DFT results

As measured, MgMoO4 (C2/m) has a volume of 13.23 Å³/atom (293 K, diffraction). When magnesium molybdate (MgMoO₄) (space group #141) is calculated with DFT-PBEsol, the atomic volume is 12 Å^3/atom.
We ran r2SCAN+SOC on HfMoN (space group #129) and found that its atomic volume is 13 Å^3/atom.